[r2SCAN] Au3In in I4/mmm, no. 139: density of states within about 0.2 eV of the Fermi level = 0.295 states/eV per atom
[TM] CdMgSTe in Pmm2, no. 25, (100) plane strained biaxially by -2.25%: calculated smallest direct gap = 1.032 eV
[HSE06] Zr3Sn in Pmmn (remark: doubtful: it includes the strain energy of another functional's geometry): formation energy = -0.39 eV per atom
[PBEsol] AgZnAlS3 in Cm, no. 8: formation energy = -0.77 eV per atom
[HSE06] Ga5AlSb4As2 in P3m1, no. 156: calculated band gap = 0.00 eV
[HSE06] MgZnCdSnSe4 in I-4, no. 82: calculated smallest direct gap = 2.249 eV
[HSE06] MgAg2Al2 in C2/m, no. 12, (001) plane strained biaxially by +1.2%: density of states within about 0.2 eV of the Fermi level = 0.199 states/eV per atom, mean in-plane stress, positive in tension = 1.539 GPa
[PET-OMat-S (machine-learned potential)] CrGeN2 in P6_3/mmc, no. 194: volume = 10.3 Å³ per atom
[PBEsol] ZnHfN2 in I-42d, no. 122: shear modulus (Hill average) = 47.17 GPa, Young's modulus (Hill average) = 128.4 GPa, energy relative to the P3m1 structure = 121.8 meV/atom, Poisson's ratio (Hill average) = 0.361, longitudinal speed of sound in a polycrystal = 5.059 km/s
[HSE06] Au2In in Cmcm, on the lattice of Li2In: density of states within about 0.2 eV of the Fermi level = 0.201 states/eV per atom
[r²SCAN+D3(BJ)] CH5NO2 in Pc, no. 7, under an applied pressure of 1 GPa (remark: without LO-TO splitting): highest zone-center phonon = 3269 cm⁻¹
[PBEsol] lanthanum disulfide in C2/m, no. 12: lowest optical phonon at the zone centre (negative if imaginary) = 70.53 cm⁻¹
[PBEsol] Ba3Au2Zn2As4 in P-3m1, no. 164, uniaxial strain ε = -1.5% along [1-100]: energy relative to the unstrained cell = 1.499 meV/atom, uniaxial stress, positive in tension = -1.371 GPa
[HSE12] SnGe in C2/m, no. 12, under an applied pressure of 2 GPa: volume = 27.6 Å³ per atom
[r2SCAN] CaBiSbTiO6 in R3, no. 146: density = 5.904 g/cm³, mean distance to the nearest neighbour = 2.035 Å, lattice constant a = 5.805 Å, lattice constant c = 14.88 Å, mean distance from Sb to its 3 nearest neighbours = 2.096 Å
[PBEsol] Au2CuSn in Pm: bulk modulus = 84 GPa
[MACE-MPA-0 (machine-learned potential)] CsPbSbBr6 in P312: formation energy = -1.19 eV per atom
[PBEsol] chalcopyrite-type CuPN2: volume = 9.5 Å³ per atom
[PBEsol] SrPdAu4 in P-6m2: volume = 20.1 Å³ per atom
[SG4] MgYAl4 in Immm, no. 71: density of states within about 0.2 eV of the Fermi level = 0.366 states/eV per atom
[PBEsol] Pd in Fm-3m: density of states within about 0.2 eV of the Fermi level = 2.217 states/eV per atom, mean Fermi velocity = 2.952 10⁵ m/s, shear modulus (Hill average) = 53.68 GPa, Young's modulus (Hill average) = 148.1 GPa, elastic constant C11 = 246.4 GPa, elastic constant C12 = 183.9 GPa; vs expt.: shear modulus = 43.6 GPa (fcc), Young's modulus = 117 GPa (cold worked), C11 = 227.1 GPa (cubic, single crystal), C12 = 176 GPa (single crystal, 300 K)
[HSE06] GaBP2 in P3m1, no. 156, (0001) plane strained biaxially by +1.5%: lattice constant a = 3.558 Å, lattice constant c = 11.81 Å, density = 3.657 g/cm³, mean distance to the nearest neighbour = 2.110 Å, shortest distance from P to its first shell of neighbours = 1.977 Å, longest distance from P to its first shell of neighbours = 2.356 Å
[r2SCAN] In7As2Sb5 in R3m, no. 160: formation energy = -0.26 eV per atom
[r²SCAN+D4] Sr2OI2 in Ibam, no. 72, (100) plane strained biaxially by +1% (remark: without LO-TO splitting): highest zone-center phonon = 448 cm⁻¹
[rVV10] 3R-niobium disulfide, +1% equibiaxial strain in (0001), other strain components zero (remark: without LO-TO splitting): highest zone-center phonon = 366 cm⁻¹; vs expt.: unstrained NbS2 (3-layer polytype, R3m): highest zone-centre phonon = 450 cm⁻¹ (Raman spectroscopy)
[r²SCAN+rVV10] SrAu3Zn2 in P6/mmm, no. 191 (remark: doubtful: it includes the strain energy of another functional's geometry): formation energy = -0.48 eV per atom
[r2SCAN] PbSn5Se6 in C2/m, no. 12, [001], [010] shear strain component = +1.2% (remark: without LO-TO splitting): highest zone-center phonon = 144 cm⁻¹
[HSE06] BaZrPb2O6 in P4mm, no. 99: volume = 15.0 Å³ per atom
[r2SCAN] Ta2HfAl9 in Fmmm, no. 69: electron-phonon coupling constant λ = 0.165, electrons' mean free path at 300 K = 16.43 nm
[PET-OMat-S (machine-learned potential)] MgZr2N in R3m, no. 160: bulk modulus = 82 GPa
[LDA] Zr2PdZn3In2 in P-4m2, no. 115, same cell size and shape as Zr2PdCu3In2: density of states within about 0.2 eV of the Fermi level = 0.420 states/eV per atom
[BLYP] WAl in P4/nmm: volume = 16.1 Å³ per atom